Simulation summary

[r2SCAN] Hf5ZrN6 (P-6m2), at a pressure of 16 GPa: electronic DOS in a window of about ±0.4 eV centered on the Fermi energy = 0.221 states/eV per atom
[PET-OMat-S (machine-learned potential)] Ag7In5 (Imm2): mean atomic volume = 20.4 Å³ per atom
[r2SCAN+D3(BJ)] HfPtS4 (P2/m), -0.75% biaxial strain in the (100) plane: electron band mass = 0.44 m_0
[PBEsol] Cu3Au-type MnPd3: bulk elastic modulus = 184 GPa
[MACE-MPA-0 (machine-learned potential)] wurtzite ZnSe (P63mc), -0.8% uniaxial strain along [0001]: energy difference ΔE with respect to the unstrained lattice = 0.460 meV per atom, uniaxial stress (tension positive) = -0.775 GPa
[PBEsol] FeTe (Cmcm) (remark: not the ground state): mean atomic volume = 17.4 Å³ per atom; vs measured: FeTe (P63/mmc): volume = 17.67 Å³/atom (diffraction)
[PET-MAD-S 1.6 (machine-learned potential)] VTaC2 (R-3m), +1% biaxial strain in the (0001) plane: mean atomic volume = 10.2 Å³ per atom
[PBE] TiWS2Se2, 2D slab (remark: doubtful): work function Φ = 5.78 eV
[MACE-MPA-0+D3(BJ) (machine-learned potential)] rock-salt CsBr (Fm-3m): mean atomic volume = 47.0 Å³ per atom
[PBE+D4] Cd3ZnTe2Se2 (Pm): mean atomic volume = 30.2 Å³ per atom
[LDA] In3Se2S (Cm): hole effective mass (harmonic mean over directions) = 0.106 m_0
[SevenNet-l3i5 (machine-learned potential)] TiNbSi4 (F222), +1.6% uniaxial strain along [100]: mean atomic volume = 14.6 Å³ per atom
[PBE] MoReTe4 (P-6m2): net magnetization = 0.10 μ_B/atom
[PBEsol] MgZnHf2O6 (R3), -2.4% isotropic strain within the (0001) plane (remark: doubtful): hole effective mass (harmonic mean over directions) = 1.838 m_0
[r2SCAN] Na4FeO3 (Cc), uniaxial [001] strain of +1%: mean atomic volume = 14.7 Å³ per atom; vs measured: unstrained Na4FeO3 (Cc): volume = 14.99 Å³/atom (diffraction)
[PBE+D3(BJ)] Cd2SbBr (P3m1), at a pressure of 2 GPa: electronic DOS in a window of about ±0.4 eV centered on the Fermi energy = 0.222 states/eV per atom
[HSE06] Ga2Al3As5 (R3m): computed lowest direct band-gap energy E_dir = 1.897 eV
[PBE] AuLaO2 (P6_3/mmc): E_f = -2.24 eV/atom
[PBE+U] WS3 (P6/mmm): electronic DOS in a window of about ±0.4 eV centered on the Fermi energy = 0.433 states/eV per atom
[HSE06] VHfS2Se2, 2D slab (remark: doubtful: this k-mesh is coarse for a metal): work function Φ = 5.97 eV
[PBEsol] RbN2 (I4/mmm), -0.75% isotropic strain within the (100) plane: electronic DOS in a window of about ±0.2 eV centered on the Fermi energy = 0.628 states/eV per atom, mean Fermi velocity ⟨vF⟩ = 3.469 10⁵ m/s, energy difference ΔE with respect to the unstrained lattice = 0.400 meV per atom, mean in-plane normal stress in the tension-positive convention = -0.368 GPa
[PET-OMat-S (machine-learned potential)] Zr3Mo4CrN8 (P3m1): E_f = -0.76 eV/atom
[PBEsol] TiS (P-6m2), uniaxial [0001] strain of +1% (remark: doubtful): electronic DOS in a window of about ±0.2 eV centered on the Fermi energy = 0.182 states/eV per atom
[WC] CoNi3Si2 (P-3m1): electronic DOS in a window of about ±0.2 eV centered on the Fermi energy = 0.559 states/eV per atom
[rev-vdW-DF2] Al5BN6 (P3m1): electron band mass = 0.37 m_0
[r2SCAN] Li4SrTe2Br2 (P4/mmm): E_f = -1.49 eV/atom
[EAM (force field)] NiWMoAl (F-43m): longitudinal acoustic velocity (polycrystalline average) = 4.529 km s⁻¹, speed of sound (shear waves, polycrystal) = 2.092 km s⁻¹, Debye temperature from elastic constants = 281.7 K
[PBE] SnGe3 (P-4m2), +1% biaxial strain in the (100) plane: electronic DOS in a window of about ±0.2 eV centered on the Fermi energy = 0.074 states/eV per atom, energy difference ΔE with respect to the unstrained lattice = 1.895 meV per atom, mean in-plane normal stress in the tension-positive convention = 1.093 GPa
[PBE] In2Sc3Al3N8 (Cm): mean bond length between the Sc site and its 4 nearest neighbours = 2.084 Å
[LDA] 2H-WSe2: computed lowest direct band-gap energy E_dir = 1.382 eV; vs measured: smallest direct gap = 1.69 eV (0 K, reflectance of the A exciton)
[PBEsol] Sc5InN6 (C2/m): E_f = -1.70 eV/atom
[PBEsol] In2Ga2AlN5 (R-3m) (remark: doubtful): hole effective mass (harmonic mean over directions) = 0.638 m_0